compound, symmetry, system, functional, remark, result, experiment
elpasolite Cs2NaInF6, -, -, r2SCAN+rVV10, -, computed energy band gap 6.50 eV, -
WMo3O12, Pm, -1.5% uniaxial strain along [100], rVV10, -, maximum first-shell Mo–neighbour separation r_max 2.105 Å; mean ε_trans 0.490 %, -
Ta2O5, Pmmn, "+2.25% biaxial strain in the (001) plane, other dimensions held", r2SCAN, -, computed minimum direct band gap 3.230 eV, "unstrained Ta2O5 (Amm2): band gap 4.0 eV (powder, diffuse reflectance)"
hexagonal Ag3Ni2In, "P-6m2, hexagonal", under biaxial strain of +1% in the (0001) plane, SevenNet-l3i5 (machine-learned potential), -, mean atomic volume 16.7 Å3/atom, -
orthorhombic Fe3CoPd4Ni4, "Pmm2, orthorhombic", "+1.6% equibiaxial strain in (001), other strain components zero", PBEsol, -, density of states within about 0.4 eV of the Fermi energy 0.874 states/eV per atom; spin polarization around the Fermi energy -61.19 %; maximum spin magnetic moment on a single atom 3.127 Bohr magnetons; ΔE vs. the undeformed cell 8.946 meV/atom; avg. in-plane stress (+ = tension) 6.834 GPa, -
orthorhombic HfVSi4, "Amm2, orthorhombic", -, PBE, -, mean atomic volume 14.8 Å3/atom, -
trigonal TiS2, "P-3m1, trigonal", uniaxially strained by -1.2% along [1-100], GFN1-xTB (tight binding), doubtful: it relaxed to a cell whose proportions differ from the given one's by over 8%, density of states within about 0.2 eV of the Fermi energy 0.338 states/eV per atom; mean Fermi velocity ⟨vF⟩ 1.020 10⁵ m/s; ΔE vs. the undeformed cell 0.574 meV/atom; longitudinal stress in uniaxial tension (+) or compression (−) -1.176 GPa, -
hexagonal NiHI, "P63/mmc, hexagonal", uniaxially strained by +1.5% along [0001], PBE, -, lattice parameter a 4.395 Å; unit-cell edge length c 6.554 Å; density 5.653 g/cm^3; average nearest-neighbor distance ⟨dNN⟩ 1.938 Å; shortest center-to-vertex distance in the H coordination polyhedron 1.639 Å; maximum first-shell H–neighbour separation r_max 1.639 Å, -
tetragonal CuInSn, "I4mm, tetragonal", pressurized to 1 GPa, r2SCAN, -, mean atomic volume 20.4 Å3/atom, -
SiAl7, P4/mmm, -, PET-OMAD-S (machine-learned potential), -, mean atomic volume 15.8 Å3/atom, -
rock salt LiH, -, -, PBEsol, -, mean atomic volume 7.9 Å3/atom, volume 8.16 Å³/atom (diffraction)
hexagonal BaFe2O4, "P6322, hexagonal", -, LAK, -, maximum spin magnetic moment on a single atom 3.802 Bohr magnetons, "BaFe2O4 (gamma, stuffed tridymite, orthorhombic Cmc2_1, Cmc21): ordered moment 3.74 μB (for Fe, 300 K, neutron powder diffraction)"
SnSiGe2, Pm, +0.75% biaxial strain in the (100) plane, PW91, -, density of states within about 0.4 eV of the Fermi energy 0.063 states/eV per atom, -
trigonal TiMoSe2, "P-3m1, trigonal", -, PBEsol, -, density of states within about 0.2 eV of the Fermi energy 0.757 states/eV per atom; mean Fermi velocity ⟨vF⟩ 3.582 10⁵ m/s, -
B2NP, P-4m2, -, LDA, -, polycrystalline shear wave velocity 8.248 km/s; Debye temperature (elastic) 1323 K, -
monoclinic CsRbFe4As4, "C2/m, monoclinic", (110)-layered antiferromagnetic order, PBEsol, -, computed energy band gap 0.00 eV, -
rhombohedral CdZnGe2O6, "R3, rhombohedral", at the lattice parameters of CdZnHf2O6, PBEsol, doubtful, average electronic part of the relative permittivity 5.542; mean long-wavelength refractive index 2.354, -
orthorhombic PbSrHfSnO6, "Pmmm, orthorhombic", -, r2SCAN+rVV10, -, mean atomic volume 13.6 Å3/atom, -
Sr2TaSnO6, P4/mmm, -, PBEsol, doubtful: it includes the strain energy of another functional's geometry, ΔEf -2.58 eV/atom, -
Mg3Zn5O8, C2, -, rigid-ion Morse (force field), -, mean atomic volume 12.3 Å3/atom, -
orthorhombic ordered Nb0.5Ta0.5Si, "Pmm2, orthorhombic", uniaxially strained by -3% along [001], PBEsol, -, density of states within about 0.2 eV of the Fermi energy 0.390 states/eV per atom; mean Fermi velocity ⟨vF⟩ 6.986 10⁵ m/s; ΔE vs. the undeformed cell 7.673 meV/atom; longitudinal stress in uniaxial tension (+) or compression (−) -5.104 GPa, -
Sr3Ca3Au2Hg2, Amm2, -, PBEsol, -, mean atomic volume 30.3 Å3/atom, -
tetragonal TaTiC2, "P4/mmm, tetragonal", uniaxially strained by +2.4% along [100], PET-OMat-S (machine-learned potential), -, mean atomic volume 10.9 Å3/atom, -
cubic PbZrO3, Pm-3m, -, HSEsol, -, computed energy band gap 3.38 eV, -
orthorhombic SnGe2O6, "C222, orthorhombic", -, HSE03, -, computed minimum direct band gap 4.026 eV, -
hexagonal Ba3AlPO7, "P63mc, hexagonal", -, PBE, -, ΔEf -2.76 eV/atom, -
TaMoSe2Te2, P3m1, -1.2% biaxial strain in the (0001) plane, rev-vdW-DF2, -, computed energy band gap 0.00 eV, -
tetragonal Pb2HfSnO6, "P4/mmm, tetragonal", pressurized to 8 GPa, PBEsol, -, computed minimum direct band gap 2.475 eV, -
monoclinic ordered Hf0.5Ti0.5O2, "P21/c, monoclinic", uniaxially strained by +2% along [100], r2SCAN, -, mean atomic volume 11.5 Å3/atom, -
tetragonal Ga2AlAs3, "I-4m2, tetragonal", uniaxially strained by +2% along [110], TPSS, -, ΔE vs. the undeformed cell 2.154 meV/atom; longitudinal stress in uniaxial tension (+) or compression (−) 1.565 GPa, -
monoclinic MnI2, "C2/m, monoclinic", -, HSEsol, -, magnetization M 0.00 μB/atom, -
rhombohedral CrAlC, "R-3m, rhombohedral", -, revTPSS, -, density of states within about 0.2 eV of the Fermi energy 0.773 states/eV per atom, -